crystal & space group & functional & result & measured \\
\hline
Lu2Zn4HfO4S5 & I-4m2 & r²SCAN & cell volume per atom 17 Å^3/atom & - \\
stannite CZSiS & I-42m & r²SCAN & cell volume per atom 18 Å^3/atom & Cu2ZnSiS4 (Pmn21): volume = 18.26 Å³/atom (296 K, diffraction) \\
MgTi(BO$_3$)$_2$ & R-3 & r²SCAN & net magnetic moment μ 0.0 μB per atom & - \\
tricalcium orthophosphate & R-3m & r²SCAN & depth of the hole polaron level 2.54 eV; self-trapping energy for holes 0.98 eV; O-centered hole polaron level depth 2.54 eV & - \\
TmHfN2 & R-3m & r²SCAN & crystal density 12.53 g/cc; decomposition energy ΔE$_d$ (compound minus competing phases) -11 meV/atom; density of states at the Fermi level 0.21 per eV per atom & - \\
Cr8AlGe2C4 & P-6m2 & r²SCAN & cell volume per atom 12 Å^3/atom & - \\
Sc$_4$Hf$_3$O$_{12}$ & P1 & HSE06 & calculated electronic band gap 6.0 eV & - \\
Cu$_2$BeGeSe$_4$ & I-4 & r2SCAN+rVV10 & E$_f$ -0.5 eV per atom & - \\